Calculated properties

compound, space group, case, experiment, functional, calculated E_g^dir [eV]
ordered In0.2Al0.8N(100) surface, I-4, 3.5 Å film, "In0.2Al0.8N (alloy, P63mc): band gap 4.44 eV (film, in the basal plane, 300 K, spectroscopic ellipsometry)", PBEsol+D3, 0.468
SrThCl6, R-3, -, -, HSE06 hybrid DFT, 6.732